Ti3Ta2NbC6 (C2/m), (100) surface, 14.0 Å film / r2SCAN (remark: doubtful: it includes the strain energy of another functional's geometry) / surface energy 3.7 J/m²
tetragonal Pb2SSe (#123), (110) slab, 12.0 Å film / TPSS / calculated band gap 1.0 eV; vs experiment: bulk PbS0.5Se0.5 (alloy, Fm-3m): band gap 0.33 eV (300 K)
tetragonal PNbS4 (#82), (100) slab, 5.6 Å film / HSE06 (remark: doubtful: the cells may differ in a second way, such as a distortion that only some of them made, so their differences needn't come from the stated change) / electron affinity 4.6 eV
MnP-type NiSi (Pnma), (001) surface, 14.1 Å film / RPBE / density of states within about 0.2 eV of the Fermi level 0.429 states/eV per atom
rhombohedral GeSi5N8 (#166), neutral silicon vacancy (VSi) (4-fold site), 28-atom cell, from the pure elements / r2SCAN (remark: doubtful: it includes the strain energy of another functional's geometry) / formation energy 10.5 eV
trigonal InGaAl2N4 (#156), (11-20) slab, 6.5 Å film / AM05 (remark: doubtful: it includes the strain energy of another functional's geometry) / surface energy 1.7 J/m²
CuAuSn, thin (001)-oriented layer, about 13 Å thick / PBE / lattice constant a 4.167 Å / mean distance to the nearest neighbour 2.756 Å / height between the outermost atoms 10.61 Å
monoclinic Ge3Sn2SiN8 (#6) / rev-vdW-DF2 (remark: doubtful: the cell and its end members may not have kept one structure) / energy of mixing from Ge3Si3N8 and Ge3Sn3N8 in the P-6 structure 56.76 meV/atom
trigonal TiSnSe4 (#156), neutral selenium vacancy (VSe) (site 2 of 4), 24-atom cell / rVV10 / mean outward shift of the defect site's first shell of neighbours 0.014 Å / largest shift of a host atom 0.264 Å
orthorhombic yttrium niobate (#22) / PBE / lattice constant a 5.689 Å / lattice constant b 5.690 Å / lattice constant c 11.07 Å / density 4.554 g/cm³ / mean distance to the nearest neighbour 2.024 Å / mean distance from Nb to its 6 nearest neighbours 2.012 Å; vs experiment: YNbO4 (β-fergusonite, C2/c): density 5.57 g/cm³ (calculated from cell)
orthorhombic W2MoSi6 (#69), (100) slab, 9.1 Å film / BLYP / density of states within about 0.2 eV of the Fermi level 0.512 states/eV per atom
Na2FeO4 (Cmcm), neutral Na vacancy (6-fold site), 28-atom cell / PBE / mean outward shift of the defect site's first shell of neighbours 0.091 Å / largest shift of a host atom 0.558 Å